We ran the study of doping limits (r²SCAN+rVV10, against HSE06's band edges) on B3 magnesium selenide and found that its n-type doping limit below the CBM is -0.70 eV, its Fermi-level limit for hole doping, measured upward from the top of the valence band is 0.41 eV and its lower of the n-type and p-type doping limits is -0.70 eV.

When Ni2ZnSi [Fm-3m] is calculated with r2SCAN meta-GGA, the K<sub>0</sub> is 199 GPa.

When Zr4SnS8 [R-3m] is calculated with r²SCAN+rVV10, the calculated electronic band gap is 0.00 eV.

We ran r2SCAN meta-GGA on C at an interstitial site (C<sub>i</sub>) in Mo1 Ni1 P2 [No. 194] and found that its E<sub>b</sub> of one added C atom is -3.72 eV, its ΔV on adding one C atom is 10.8 Å^3 and its net spin moment change of the simulation cell after inserting one carbon atom is 0.00 Bohr magnetons.

When Fe2 Si3 [No. 164] is calculated with GGA-PBEsol, the modulus of rigidity (G) is 112 GPa and the elastic modulus is 287 GPa.

We ran DD-r²SCANH on NdAsO4 [P21/c] (remark: 4f levels left out) and found that its energy by which the lowest direct gap exceeds the band gap with the DD-r2SCANH functional is 0.06 eV.

As measured, Al4SiC4 (P63mc) has a bulk modulus of 182 GPa (powder, 295 K, energy-dispersive synchrotron X-ray diffraction to 6 GPa). We ran r2SCAN meta-GGA on hexagonal Al<sub>4</sub>SiC<sub>4</sub> and found that its K<sub>0</sub> is 163 GPa.

We ran r2SCAN meta-GGA on Al1 Fe14 Si1 [No. 123] and found that its density is 7.27 g/cc, its ΔE vs. competing phases is 71 meV/atom, its cohesive energy per atom is 4.64 eV/atom and its DOS at E<sub>F</sub> is 0.48 per eV per atom.